r2SCAN meta-GGA gives Au4Mn2Pd3 (C2/m) a d_NN(Mn–Pd) of 2.73 Å and a d_NN(Mn–Au) of 2.76 Å.
r2SCAN meta-GGA predicts that KO7Pu2 (Cmmm) has a volume per atom of 16.5 Å^3/atom.
r2SCAN meta-GGA predicts that Ce3LiS4 (Pm-3m) has a formation enthalpy of -2.20 eV atom⁻¹.
r2SCAN meta-GGA predicts that PrRhGe (Pnma) has a ρλ product along the least favorable axis of 19.9 ×10⁻¹⁶ Ω m².
r2SCAN meta-GGA predicts that Ni4Ti3Zn (R-3m) has a d_NN(Ti–Ni) of 2.48 Å and a d_NN(Ni–Zn) of 2.59 Å.
r2SCAN meta-GGA gives AgAu4Hf (C2/m) a L* (CIELAB colour) of 72, a CIELAB red-green coordinate a* of 0.00, a color parameter b* of -4 and a C*_ab of 4.
r2SCAN meta-GGA gives Ba2O10Ru3 (C2/m) a shear modulus of 23.0 GPa, a Young's modulus E of 61.6 GPa, a Poisson ratio of 0.34, a theoretical density of 5.74 g/cc, a bulk modulus −V(∂P/∂V) of 50.4 GPa and an elastic anisotropy (universal index) of 11.
HSE06 hybrid DFT gives BaGeLi2S3Se (Cm) a computed E_g of 2.96 eV.
r2SCAN+U+rVV10 predicts that Br6H2W (C2/c) has a d_NN(H–Br) of 1.44 Å and a d_NN(W–Br) of 2.44 Å.
r2SCAN+rVV10 shifted to the HSE06 gap gives La3CuSnSe7 (P63) a computed energy difference ΔE (absorption onset minus band gap) of 0.33 eV, a photon energy hν at the 10 per micron onset of direct absorption of 2.87 eV, a direct optical absorption coefficient α at λ = 589 nm of 0.00 per μm and a maximum theoretical PV efficiency for a 0.5-micrometer-thick absorber (direct absorption only) of 11.1 %.
r2SCAN+rVV10 shifted to the HSE06 gap gives K3Pr2TmTe6 (C2/m) a refractive index in the long-wavelength limit of 2.50, an electronic part of the relative permittivity (ε_el) of 6.27, an index of refraction n for 589 nm light of 2.83, a long-wavelength Δn of 0.186, a birefringence at 589 nm of 0.347 and a photon energy hν at the 1 per micron onset of direct absorption of 2.70 eV.
r2SCAN+U gives FeMgO12P3Ti (R3c) a magnetic moment of 0.00 Bohr magnetons per atom.
r2SCAN meta-GGA gives CuPd2Pt2 (Immm) a ρλ product along the least favorable axis of 15.4 ×10⁻¹⁶ Ω m² and a current spin polarization of 18 %.
r2SCAN meta-GGA predicts that Sr2CuGa3Sn4 (P-4m2) has an absorptive part ε_2 of the interband dielectric function averaged from 800 to 2500 nm of 21.
r2SCAN+rVV10 predicts that BiPtSi (R-3m) has a 400–700 nm absorption cross section per volume of a sphere in water in the small-particle limit of 15 μm²/μm³ and a 700–1350 nm absorption cross section per volume of a sphere in water in the small-particle limit of 5.4 μm²/μm³.
HSE06 hybrid DFT predicts that LaFeO3 (lanthanum iron oxide) (P4mm) has a largest sphere-integrated Fe moment magnitude of 3.91 μ_B. When LaFeO3 (orthorhombic perovskite, Pnma) is measured, the ordered moment is 4.6 μB (for Fe).